First-principles data

Formula & Space group & System & Theory & Remark & Result & observed \\
\hline
Cd$_{2}$La$_{2}$Ge & Cmcm & +1.5% uniaxial strain along [100] & DFT-PBEsol & - & calculated band gap 0.0 eV & - \\
Ga$_{6}$P$_{2}$AsSb$_{3}$ & P3m1 & +2% biaxial strain in the (0001) plane, other dimensions held & PET-MAD-S 1.6 (machine-learned potential) & - & energy relative to the unstrained cell 8.560 meV/atom; mean in-plane stress, positive in tension 2.637 GPa & - \\
In$_{4}$AuAg & Amm2 & - & DFT-PBEsol & - & energy of formation -0.1 eV per atom & - \\
zinc antimonate & C2/m & - & DFT-r2SCAN & - & mean electron mass 0.25 electron masses & - \\
TiNi5 & Cmmm & +0.75% biaxial strain in the (001) plane & DFT-r2SCAN & - & volume 11 Å³ per atom & - \\
CsCl-type indium(II) selenide & Pm-3m & - & PET-MAD-S 1.6 (machine-learned potential) & - & volume 23 Å³ per atom & - \\
InAg$_{7}$ & Pmmm & - & DFT (LDA) & - & density of states within about 0.2 eV of the Fermi level 0.267 states/eV per atom & - \\
copper(II) oxide & C2/m & - & OFR2 & - & volume 10 Å³ per atom & CuO (C2/c): volume 10.13 Å³/atom (diffraction) \\
CoAgSn2 & P-3m1 & - & DFT-r2SCAN & - & volume 20 Å³ per atom & - \\
K$_{2}$GeCl$_{6}$ & I4/m & - & DFT-PBEsol & - & volume 25 Å³ per atom & - \\
GeS & Imma & at 3 GPa & MS-B86bl & - & calculated smallest direct gap 0.687 eV & GeS (Pnma) at ambient pressure: smallest direct gap 1.59 eV (single crystal, 295 K, photoreflectance) \\
ordered Sn$_{0.5}$Ge$_{0.5}$ & Amm2 & -1% uniaxial strain along [100] & DFT-r2SCAN & - & lattice constant a 5.490 Å; lattice constant b 10.70 Å; lattice constant c 6.301 Å; density 6.867 g/cm³; mean distance to the nearest neighbour 2.731 Å; shortest distance from Sn to its first shell of neighbours 2.755 Å & - \\
C$_{8}$H$_{6}$Cl$_{2}$N$_{2}$ & Pca2$_{1}$ & - & MS-PBEl & - & hole mass (harmonic mean over directions) 1.775 m_e & - \\
Zn$_{4}$Au$_{4}$ScYSr$_{2}$ & C2/m & - & HISS & - & density of states within about 0.4 eV of the Fermi level 0.555 states/eV per atom & - \\
SnIrHf & F-43m & - & mBEEF & - & density of states within about 0.2 eV of the Fermi level 1.272 states/eV per atom; mean Fermi velocity 2.705 10⁵ m/s; energy relative to the P-62m structure -47.16 meV/atom & - \\
ScYCO & P6$_{3}$mc & - & DFT-PBEsol & without LO-TO splitting & top optical phonon 632 cm⁻¹ & - \\
WCo4Cu & F-43m & - & SevenNet-l3i5 (machine-learned potential) & - & shear modulus (Hill average) 126.2 GPa; Young's modulus (Hill average) 331.9 GPa; elastic constant C11 434.4 GPa; elastic constant C12 230.3 GPa; elastic constant C44 145.6 GPa; Poisson's ratio (Hill average) 0.315 & - \\
AuLaS$_{2}$ & Pc & - & MACE-MPA-0+D3(BJ) (machine-learned potential) & - & bulk modulus 24 GPa & - \\
Fe$_{2}$NbV$_{3}$ & P4/mmm & - & DFT-PBEsol & without LO-TO splitting & top optical phonon 318 cm⁻¹ & - \\
Cu$_{5}$PtCo & R3m & -2.4% biaxial strain in the (0001) plane & EAM (force field) & - & energy relative to the unstrained cell 13.21 meV/atom; mean in-plane stress, positive in tension -7.926 GPa & - \\
CdAt$_{2}$ & P6$_{3}$mc & - & DFT-HSE06 & - & calculated band gap 2.1 eV & - \\
CoPtNiSi3 & Pmm2 & - & DFT-r2SCAN & - & energy of formation -0.3 eV per atom & - \\
TlFe$_{6}$Ge & P4/mmm & - & r²SCAN+rVV10 & - & density of states within about 0.2 eV of the Fermi level 0.496 states/eV per atom; spin polarisation near the Fermi level -18.34 %; largest spin moment on one atom 2.798 μB & - \\
Cd4Zn2S3Te3 & P3m1 & - & DFT-PBEsol & - & lattice constant a 4.256 Å; lattice constant c 20.85 Å; density 5.378 g/cm³; mean distance to the nearest neighbour 2.497 Å & - \\